According to optB88-vdW, the osmium iridium selenide OsIrSe4 in P2/m has an electronic density of states near the Fermi level (within about 0.2 eV) of 1.003 states/eV per atom.
At the DFT-PBE level, W3Ti2Al4 in C222 shows an electronic density of states near the Fermi level (within about 0.2 eV) of 0.765 states/eV per atom.
At the DFT-PBE level, ZrVSiGe in Pmm2 shows an electronic density of states near the Fermi level (within about 0.2 eV) of 0.542 states/eV per atom.
According to DFT-PBE, NbRh in Pmma has an electronic density of states near the Fermi level (within about 0.2 eV) of 1.017 states/eV per atom and an average vF of 3.998 10⁵ m/s.
According to SCAN, the scandium gold silicide ScAuSi in P-6m2 (under biaxial strain of -1.5% in the (0001) plane, other dimensions fixed) (remark: doubtful: the average over energy may be far from the value at the Fermi level itself, and can even change the other way) has an electronic density of states near the Fermi level (within about 0.2 eV) of 0.236 states/eV per atom.
According to DFT-PBEsol, VNbCN in P4/mmm has an electronic density of states near the Fermi level (within about 0.2 eV) of 0.554 states/eV per atom and an average vF of 5.273 10⁵ m/s.
At the DFT-PBEsol level, Zn3As2 in Pn-3m (at 4 GPa) (remark: doubtful) shows an electronic density of states near the Fermi level (within about 0.2 eV) of 0.157 states/eV per atom.
At the DFT-PBE level, TaPtS2Se2 in P-3m1 shows an electronic density of states near the Fermi level (within about 0.2 eV) of 0.338 states/eV per atom.
According to DFT (LDA), SnGe2SeTe2 in P-3m1 has an electronic density of states near the Fermi level (within about 0.2 eV) of 0.033 states/eV per atom.
According to r2SCAN+D3(BJ), WMo2 in C2/m (+1.8% shear strain between [010] and [001]) has an electronic density of states near the Fermi level (within about 0.2 eV) of 0.490 states/eV per atom.
At the WC level, Sn2FeNbO6 in P4/mmm (at 3 GPa) shows an electronic density of states near the Fermi level (within about 0.2 eV) of 0.320 states/eV per atom, a spin polarisation of the electronic states near the Fermi level of -47.74 % and a largest local magnetic moment (spin contribution) of 2.899 μ_B.
According to DFT-PBE, TaMo2 intermetallic in I4/mmm has an electronic density of states near the Fermi level (within about 0.2 eV) of 0.428 states/eV per atom, a directionally averaged bare plasma frequency of 6.878 eV, a free-carrier plasma energy in the ab plane of 7.088 eV, a c-axis Drude plasma frequency of 6.435 eV, a mean ρ0 × λ over crystal directions of 9.149 10⁻¹⁶ Ω m² and a (ρλ)_ab of 8.696 10⁻¹⁶ Ω m².
According to r2SCAN+rVV10, rock-salt LaTe in Fm-3m (+0.75% biaxial strain in the (110) plane) has an electronic density of states near the Fermi level (within about 0.2 eV) of 0.688 states/eV per atom and an average vF of 6.543 10⁵ m/s.
According to PBE+SOC, Ag2PdSn intermetallic in Pm (-1% (001) biaxial strain) has an electronic density of states near the Fermi level (within about 0.2 eV) of 0.381 states/eV per atom.
At the DFT-PBE level, WAl intermetallic in P-6m2 shows an electronic density of states near the Fermi level (within about 0.2 eV) of 0.619 states/eV per atom and an average vF of 6.176 10⁵ m/s.
At the LDA (VWN) level, InCu3O2 in R-3m (+3.6% biaxial strain in the (0001) plane) shows an electronic density of states near the Fermi level (within about 0.2 eV) of 0.049 states/eV per atom.
At the SCAN level, SnGe in Imm2 (+2% uniaxial strain along [010]) shows an electronic density of states near the Fermi level (within about 0.2 eV) of 0.089 states/eV per atom.
At the PW91 level, InGa4P2Sb3 in R3m (+1.5% biaxial strain in the (0001) plane) shows an electronic density of states near the Fermi level (within about 0.2 eV) of 0.035 states/eV per atom.
According to DFT-PBEsol, iron in Im-3m (+0.8% (001) biaxial strain) has an electronic density of states near the Fermi level (within about 0.2 eV) of 0.926 states/eV per atom, an average vF of 4.324 10⁵ m/s, a spin polarisation of the electronic states near the Fermi level of 41.69 % and a largest local magnetic moment (spin contribution) of 2.081 μ_B. Measurements on unstrained Fe (Im-3m) find an ordered moment of 2.18 μB (for Fe, net of 3d and 4s parts, neutron diffraction).
According to DFT-PBEsol, CoFe in Cmmm has an electronic density of states near the Fermi level (within about 0.2 eV) of 0.907 states/eV per atom, an average vF of 3.456 10⁵ m/s, a spin polarisation of the electronic states near the Fermi level of -64.21 % and a largest local magnetic moment (spin contribution) of 2.520 μ_B. Experimentally, CoFe (Pm-3m) has an ordered moment of 2.8 μB (for Fe, ordered alloy, approximate, neutron diffraction and magnetization).
At the rSCAN level, α-bismuth (remark: doubtful) shows an electronic density of states near the Fermi level (within about 0.2 eV) of 0.062 states/eV per atom.
At the DFT-r2SCAN level, FeCu intermetallic in P4/mmm shows an electronic density of states near the Fermi level (within about 0.2 eV) of 0.480 states/eV per atom, a spin polarisation of the electronic states near the Fermi level of -43.12 % and a largest local magnetic moment (spin contribution) of 2.771 μ_B. Measurements on Fe0.5Cu0.5 (alloy, Fm-3m) find an ordered moment of 2.35 μB (for Fe, low-temperature saturation magnetization).
At the DFT-PBEsol level, Ag2MgPb intermetallic in P6_3/mmc shows an electronic density of states near the Fermi level (within about 0.2 eV) of 0.277 states/eV per atom.
According to DFT-r2SCAN, GeGa2Te4 in I-4m2 (at 4 GPa) (remark: doubtful) has an electronic density of states near the Fermi level (within about 0.2 eV) of 0.405 states/eV per atom.